ordered Sn₀.₅Ge₀.₂₅Si₀.₂₅O₂ (Pm), +1.5% (001) biaxial strain | GGA-PBEsol | atomic volume 11 Å^3/atom
ordered Sn₀.₃Ge₀.₄Si₀.₃ (Cm), +2% (112̄0) biaxial strain | GGA-PBEsol | atomic volume 26 Å^3/atom
BaSrTiPbO6 (F-43m) | GGA-PBEsol | atomic volume 14 Å^3/atom
Zr₂CN (R3̄m), +1.5% (0001) biaxial strain | SevenNet-0 (machine-learned potential) | atomic volume 13 Å^3/atom
ordered Ta₀.₂₅Nb₀.₇₅C (C2/m) | PET-OMat-S (machine-learned potential) | atomic volume 11 Å^3/atom
Sn2TiTaO6 (Pmm2) | rev-vdW-DF2 | atomic volume 13 Å^3/atom
Fe₂CoNi (P2/m), [010] axis strained uniaxially by +1% | EAM (force field) | atomic volume 11 Å^3/atom
ScVC₂ (R3̄m), -0.75% (0001) biaxial strain | GGA-PBE | atomic volume 10 Å^3/atom
Li₃Cu₃PAs (P3m1) | GGA-PBEsol | atomic volume 13 Å^3/atom
B1 indium nitride | GGA-PBEsol | atomic volume 12 Å^3/atom; vs lab value: InN (P63mc): volume = 15.39 Å³/atom (diffraction)
B20 MnSi (P213), +2.4% uniaxial strain along [110] | GGA-PBEsol | atomic volume 11 Å^3/atom; vs lab value: unstrained MnSi (P213): volume = 11.82 Å³/atom (diffraction)
tetragonal silver gallium sulfide | DFT-LDA | atomic volume 20 Å^3/atom; vs lab value: volume = 21.15 Å³/atom (diffraction)
Na₅LiF₆ (C2/m) | PET-MAD-S 1.6 (machine-learned potential) | atomic volume 12 Å^3/atom
Fe₂Co₃Ni₃ (P4̄m2) | GGA-PBEsol | atomic volume 11 Å^3/atom
Ag₂LiCl₂Br (P3m1), +1.5% (0001) biaxial strain | GGA-PBEsol | atomic volume 20 Å^3/atom
BC8 tin | GFN1-xTB (tight binding) | atomic volume 30 Å^3/atom; vs lab value: Sn (I41/amd): volume = 27.05 Å³/atom (diffraction)